Calculated properties

PBE gives ordered CdS<sub>0.8</sub>Se<sub>0.2</sub> (R3m) a volume of 26.8 Å³/atom.

GW (G0W0@PBE) gives ordered Sc<sub>0.5</sub>Al<sub>0.5</sub>N (P-6m2) a calculated band gap of 2.69 eV.

PBEsol predicts that RuNbBa<sub>2</sub>O<sub>6</sub> (Fm-3m) (remark: doubtful: it includes the strain energy of another functional's geometry) has a formation energy of -2.50 eV/atom.

PBE+D3 predicts that ordered Ge<sub>0.5</sub>Si<sub>0.5</sub>C (P-4m2) (-1.5% biaxial strain in the (001) plane) has a mean electron effective mass of 0.29 m_e.

PBEsol gives cubic perovskite BaGeO3 (Pm-3m) (at 8 GPa) a volume of 11.4 Å³/atom.

PBE predicts that ordered MgSe<sub>0.8</sub>Te<sub>0.2</sub> (I-4m2) has a mean electron effective mass of 0.19 m_e.

r2SCAN predicts that Sn<sub>3</sub>Ag<sub>12</sub>Sb (Pmm2) (+0.8% uniaxial strain along [001]) has a density of states within about 0.4 eV of the Fermi level of 0.252 states/eV per atom, an energy relative to the unstrained cell of 0.224 meV/atom and a uniaxial stress, positive in tension of 0.485 GPa.

PBE gives β-MnB (spins ferromagnetic) a net magnetic moment of 0.94 μB/atom. As measured, MnB (Pnma) has a net moment of 0.92 μB/atom (at 10 K, by vibrating-sample magnetometry, on a single crystal).

PBEsol gives Fe3Ni2 (Fmmm) (+0.5% biaxial strain in the (001) plane) a density of states within about 0.2 eV of the Fermi level of 1.051 states/eV per atom, a spin polarisation near the Fermi level of -16.53 %, a largest spin moment on one atom of 2.421 μB, an energy relative to the unstrained cell of 0.470 meV/atom and a mean in-plane stress, positive in tension of 1.555 GPa. In experiments on unstrained Fe0.6Ni0.4 (alloy, Fm-3m), the ordered moment is 2.44 μB (polycrystal, for Fe, 298 K, disordered, neutron scattering).

r2SCAN gives ZrFe6Ge6 (P6/mmm) a lattice constant a of 5.064 Å, a lattice constant c of 8.160 Å, a density of 7.899 g/cm³, a mean distance to the nearest neighbour of 2.539 Å, a shortest distance from Ge to its first shell of neighbours of 2.507 Å and a longest distance from Ge to its first shell of neighbours of 2.799 Å. In the lab, it shows a = 5.053, c = 8.028 Å (300 K, powder neutron diffraction).

PET-OMat-S (machine-learned potential) gives tetragonal CuPtSc2V2 (P4/mmm, No. 123) a formation energy of -0.13 eV/atom.

mBJ gives ordered GeZr<sub>0.5</sub>Ti<sub>0.5</sub>O<sub>3</sub> (P4/mmm) a calculated band gap of 1.97 eV.